Task: estimate the PET-OMat-S (machine-learned potential) result for chalcopyrite CdSnP2 (applied [110]–[001] shear of +3.6%).
Answer: strain energy 4.370 meV/atom and shear stress 1.477 GPa

Q: What does vdW-DF-cx give for AuAgCl5 (space group C2/m) (remark: doubtful: it relaxed to a cell whose proportions differ from the given one's by over 8%)?
A: The ΔH_f is -0.4 eV/atom.

Q: What does GGA-PBEsol give for Hf2Pt2Co2ZnGa (space group P-4m2) (under 6 GPa pressure)?
A: The relative volume variation is -3.459 %.

Q: What does GGA-PBEsol give for LiRu3C (space group Pm-3m)?
A: The isotropic Poisson ratio (VRH) is 0.300, the longitudinal acoustic velocity (polycrystalline average) is 6.634 km s⁻¹, the polycrystalline shear wave velocity is 3.547 km s⁻¹ and the Debye temperature Θ_D from the average sound velocity is 508.4 K.

Task: estimate the HSE06+D3 result for C36H30Te6 (space group P-1).
Answer: theoretical bandgap 1.7 eV

Q: What does vdW-DF-cx give for MgMnCu2N (space group P4/mmm)?
A: The theoretical bandgap is 0.0 eV.

Task: estimate the mBEEF result for CoAg (space group R-3m) (no spin).
Answer: theoretical bandgap 0.0 eV

Q: What does SevenNet-0 (machine-learned potential) give for ilmenite-type LiNbO3 (space group R-3) (applied [1-100]–[0001] shear of +5.4%)?
A: The strain energy is 1.854 meV/atom and the shear stress is 0.905 GPa.

Task: estimate the r²SCAN result for C15 NbCr2 (space group Fd-3m) (+2% uniaxial strain along [110]).
Answer: density of states within about 0.2 eV of the Fermi energy 1.007 states/eV per atom, strain energy 2.674 meV/atom and σ_uniaxial (tensile > 0) 3.341 GPa

Task: estimate the revTPSS result for Cs3SbBr6 (space group Fm-3m).
Answer: theoretical min. direct gap 3.027 eV

Q: What does rVV10 give for C5H5NTe3 (space group P-1) (under 1.5 GPa pressure) (remark: doubtful: the gap is so narrow that the bands may be crossed or inverted)?
A: The theoretical min. direct gap is 0.208 eV.

Q: What does HSE give for InGaAl2Sb4 (space group P222)?
A: The density of states within about 0.2 eV of the Fermi energy is 0.300 states/eV per atom.

Q: What does GGA-PBEsol give for CdC2N2S2 (space group C2/c) (in the CaC2N2S2 lattice)?
A: The m_e* is 0.71 m_0.

Q: What does HSE give for Hg2Pb3SSe4 (space group R3m)?
A: The theoretical min. direct gap is 1.089 eV.

Q: What does r²SCAN give for AgBC4N4 (space group P-43m) (under uniaxial strain of -0.8% in the [001] direction)?
A: The atomic volume is 19 A^3/atom.

Q: What does MACE-MPA-0 (machine-learned potential) give for BaZnSi (space group P6_3/mmc)?
A: The atomic volume is 27 A^3/atom.
In experiments on BaZnSi (P63/mmc), the volume is 26.90 Å³/atom (diffraction).

Q: What does HSE give for PtZr3S6Se2 (space group R-3m) (under uniaxial strain of +1.6% in the [0001] direction)?
A: The theoretical bandgap is 1.1 eV.

Q: What does PBEsol+DMFT give for Sr3Nb2TiO9 (space group P-3m1)?
A: The highest long-lived on-site d-electron moment in the paramagnetic (PM) phase is 0.193 Bohr magnetons, the maximum instantaneous local moment of a d shell is 1.470 Bohr magnetons and the quasi-particle mass in units of the bare band mass is 1.222.

Task: estimate the r2SCAN+D3(BJ) result for BGa2Sb3As6 (space group P3m1).
Answer: density of states within about 0.4 eV of the Fermi energy 0.275 states/eV per atom

Q: What does optB86b-vdW give for LaZnAl2Sn (space group I4mm)?
A: The density of states within about 0.2 eV of the Fermi energy is 0.541 states/eV per atom.

Task: estimate the PET-OMAD-S (machine-learned potential) result for Ba2AuAg3Ge4 (space group P-4m2).
Answer: incompressibility 66 GPa

Task: estimate the r²SCAN result for LaOs2Ge2 (space group I4/mmm).
Answer: density of states within about 0.2 eV of the Fermi energy 0.496 states/eV per atom, modulus of rigidity (Hill average) 68.30 GPa, Hill-averaged Young's modulus 175.3 GPa, C11 227.5 GPa, C12 87.13 GPa and C13 99.05 GPa

Task: estimate the r²SCAN result for CrRuP (space group Pnma) (+2.4% biaxial strain in (001), no Poisson relaxation).
Answer: largest local spin magnetic moment μ_spin 3.409 Bohr magnetons and mean in-plane stress (negative in compression) 8.688 GPa

Q: What does r²SCAN give for Hf3ZrO2 (space group C2/m)?
A: The ΔH_f is -1.9 eV/atom.